Computed values

At the DFT (LDA) level, In2GaYN4 (Pm) (-2% uniaxial strain along [001]) shows a hole mass (harmonic mean over directions) of 2.149 m_e.

At the DFT (PBEsol) level, Cu₂Li₄GeSb (P4̄m2) shows a computed band gap of 0.00 eV.

According to hybrid DFT (HSE06), TiSnBa₂O₆ (P4/mmm) (at p = 2 GPa) has a computed band gap of 3.25 eV.

At the MACE-MPA-0 (machine-learned potential) level, Sc₂YLaO₆ (P3m1) shows an energy of formation of -3.51 eV per atom.

At the MACE-MPA-0 (machine-learned potential) level, Mo₂N (R3̄m) (uniaxial strain ∥ [0001]: +0.75%) shows an energy relative to the unstrained cell of 0.549 meV/atom and a uniaxial stress, positive in tension of 1.984 GPa.

According to DFT (PBEsol), W2MoSi6 (C2/m) (-0.75% biaxial strain in the (001) plane) has a longest distance from Mo to its first shell of neighbours of 2.604 Å and a strain normal to the (001) plane of 0.370 %.

At the PBE+D3(BJ) level, WSSe (Cm) (-1.6% biaxial strain in the (100) plane) shows a hole mass (harmonic mean over directions) of 0.843 m_e, an energy relative to the unstrained cell of 8.360 meV/atom and a mean in-plane stress, positive in tension of -4.510 GPa.

At the DFT (PBEsol) level, hexagonal SnTi₃ shows an energy of formation of -0.35 eV per atom.

According to PBE+D4, Al₃BAs₄ (P4̄3m) has a volume of 20.3 Å³ per atom.

According to r2SCAN+rVV10, CuAu-ordered GaAlN2 (P-4m2) has an elastic constant C33 of 293.7 GPa, an elastic constant C44 of 175.3 GPa, a Poisson's ratio (Hill average) of 0.255, a Vickers hardness (empirical estimate) of 18.24 GPa, a longitudinal speed of sound in a polycrystal of 8.771 km/s and a transverse speed of sound in a polycrystal of 5.029 km/s.

According to WC, wurtzite InSb (P63mc) has a volume of 35.0 Å³ per atom. In experiments on InSb (F-43m), the volume is 34.12 Å³/atom (diffraction).

At the HSE06@PBE level, Rb₂Se₃ (Cmc2₁) shows a computed band gap of 1.36 eV.

At the PET-OMat-S (machine-learned potential) level, ordered In₁.₅Al₀.₅SbBi (Cm) shows a bulk modulus of 35 GPa.

At the DFT (PBEsol) level, YAl5N6 (P2/m) shows a mean distance from the Al site to its 6 nearest neighbours of 2.085 Å.

According to SevenNet-0 (machine-learned potential), Mn₃CdTe₄ (P3̄m1) (remark: not the ground state) has a lowest optical phonon at the zone centre (negative if imaginary) of 21.78 cm⁻¹.

According to DFT (r2SCAN), a sheet of PtSe2 (+0.5% uniaxial strain in its plane, at right angles to a shortest lattice vector) has a lowest optical phonon at the zone centre (negative if imaginary) of 177.3 cm⁻¹.

According to AM05, TiO2 (Fm-3m) (on the lattice of ZrO2) has a mean electron mass of 0.87 electron masses. In experiments on unstrained TiO2 (anatase, I41/amd), the electron mass is 1 m_e (single crystal).

According to DFT (PBE), MoSnO₅ (Pm) has an energy of formation of -1.50 eV per atom.

At the PBEsol+U level, PdCoF₄ (Cmmm) (remark: doubtful: the run may have ended in a false, metastable or unconverged electronic or spin state) shows a computed band gap of 0.00 eV.

According to hybrid DFT (HSE06), Ge2Au2Te5 (P-3m1) has a computed band gap of 0.00 eV.

At the DFT (PBE) level, epsilon-HfH2 (I4/mmm) shows a density of states within about 0.2 eV of the Fermi level of 0.177 states/eV per atom and a mean Fermi velocity of 4.897 10⁵ m/s.

At the rSCAN level, a 2D sheet of BiSbSeTe₂ shows a mean electron mass of 0.11 electron masses.

According to LAK, AlNiAg₂ (P3m1) (at p = 2.5 GPa) has a computed band gap of 0.00 eV.

According to DFT (PBEsol), a 2D sheet of Bi₃SbSe₆ (-1% in-plane uniaxial strain perpendicular to the shortest lattice vector) has an ionization potential of 5.77 eV.